First-principles data

Calculations on a Sr-on-Ba substitution (Sr_{Ba}) in Ba2Zn7In (C222) (1 out of 6) with r²SCAN+SOC yield a density of states within about 0.4 eV of the Fermi level of 0.534 states/eV per atom.

Calculations on a (110)-oriented surface of WFePt2 (P4/mmm) (5.8 Å thick film) with HSE yield a density of states within about 0.2 eV of the Fermi level of 0.393 states/eV per atom, a spin polarisation near the Fermi level of -21.71 % and a largest spin moment on one atom of 3.556 μB.

Calculations on GeSb2Se4 (Cm) with r²SCAN+rVV10 yield a lattice constant a of 6.904 Å, a lattice constant b of 3.988 Å, a lattice constant c of 13.41 Å, a density of 5.770 g/cm³, a mean distance to the nearest neighbour of 2.767 Å and a mean distance from Sb to its 6 nearest neighbours of 2.886 Å.

Calculations on a neutral Ge-site vacancy (V_{Ge}) (site 3 of 10) in SnGe5 (P3m1) (calculated in a cell of 48 atoms) with HSE (remark: doubtful: the moment doesn't fit the electron count, so bands are partly filled on this k-mesh) yield a calculated gap between filled and empty levels of 0.000 eV, a net spin moment of the cell of 1.5 μB and a largest spin moment on one atom of 0.219 μB.

With r²SCAN+rVV10, we obtain for TiSn2TaS8 (P2/m) (remark: doubtful) a density of states within about 0.4 eV of the Fermi level of 0.252 states/eV per atom.

With r²SCAN, we obtain for the neutral Pb self-interstitial (Pb_{i}) in PbGe2F6 (C2/m) (calculated in a cell of 36 atoms) a calculated widest gap near the Fermi level of 1.376 eV and a calculated gap between filled and empty levels of 0.849 eV.

With PET-OMAD-S (machine-learned potential), we obtain for a (110)-oriented surface of TiRu2Ge (Fm-3m) (6.4 Å thick film) a surface energy of 2.4 J/m2.

With vdW-DF2, we obtain for a neutral interstitial O atom (O_{i}) in TaFePt14 (P4/mmm) (calculated in a cell of 32 atoms) a density of states within about 0.4 eV of the Fermi level of 1.017 states/eV per atom, a spin polarisation near the Fermi level of -6.45 %, a net spin moment of the cell of 8.602 μB and a largest spin moment on one atom of 3.045 μB.

With HSE, we obtain for a Ga-on-Pt substitution (Ga_{Pt}) in B20 PtAl (P213) (1 out of 16) a substitution energy of 2.7 eV.

Calculations on a neutral S vacancy (4-fold site) in MnBiS2Br (C2/m) (30-atom cell, from the pure elements) with HSE (remark: not the ground state; doubtful: it includes the strain energy of another functional's geometry) yield a formation energy of 2.1 eV.

With HSE, we obtain for neutral As on the Sb site (As_{Sb}) in Hf4Sb2AsP (P-3m1) (calculated in a cell of 32 atoms) (remark: doubtful) a density of states within about 0.4 eV of the Fermi level of 0.206 states/eV per atom.

Calculations on a (010)-oriented surface of Y2Zr2O7 (C2/m) (14.1 Å thick film) with HSE yield an electron affinity of 1.6 eV.

With HSE, we obtain for a neutral O-site vacancy (V_{O}) (4-fold site) in PtAgBi2O6 (R3) (calculated in a cell of 30 atoms) a density of states within about 0.4 eV of the Fermi level of 0.245 states/eV per atom.

Calculations on a 2D sheet of NbSnS2Se2 (C2/m) (number of layers: 1) with SCAN+rVV10 yield a work function of 5.6 eV.

Calculations on a neutral C-site vacancy (V_{C}) (2-fold site) in H8CdC4N6S4 (P-1) (calculated in a cell of 46 atoms) with rev-vdW-DF2 (remark: doubtful) yield a calculated widest gap near the Fermi level of 1.241 eV.

With r²SCAN, we obtain for a Si-on-Ni substitution (Si_{Ni}) in D019 Ni3In (1 out of 18) (remark: doubtful: the result may have an error that comes from the set-up or the analysis) a mean distance from the doped site to its 12 nearest neighbours of 2.628 Å.

Calculations on a neutral In-site vacancy (V_{In}) (site 1 of 2) in ScTiCu4In2 (P4/mmm) (calculated in a cell of 32 atoms) with r²SCAN yield a density of states within about 0.4 eV of the Fermi level of 0.409 states/eV per atom.

With r²SCAN, we obtain for a Ga-on-Si substitution (Ga_{Si}) in NaAlSi (P4/nmm) (1 out of 8) a density of states within about 0.4 eV of the Fermi level of 0.138 states/eV per atom.

Calculations on a N-on-S substitution (N_{S}) (next to 1 Ge) in melilite-type Sr2ZnGe2OS6 (1 out of 12) with HSE yield a calculated widest gap near the Fermi level of 2.533 eV, a calculated gap between filled and empty levels of 2.533 eV, a net spin moment of the cell of 1 μB and a largest spin moment on one atom of 0.561 μB. In experiments on undoped Sr2ZnGe2OS6 (P-421m), the band gap is 3.73 eV (optical).

With r²SCAN, we obtain for a Cr-on-Ir substitution (Cr_{Ir}) in rutile-type IrO2 (1 out of 8) a substitution energy of -3.8 eV.

Calculations on a (11-20)-oriented surface of AlNbCN (P3m1) (4.8 Å thick film) with HSE yield a calculated band gap of 0.0 eV.

With GGA-PBEsol, we obtain for Ga substituting for Si (site 2 of 3) in BaSi6 (Cmcm) (1 in 36) a density of states within about 0.4 eV of the Fermi level of 0.307 states/eV per atom.

Calculations on Ge11Si (R3) with r²SCAN yield a lattice constant a of 6.892 Å and a lattice constant c of 19.73 Å.

Calculations on a (10-10)-oriented film of SrPtZn (≈12-Å-thick layer with the outermost Sr substituted by Ba, indices in the ordered crystal's lattice basis) with HSE yield a work function of 1.9 eV.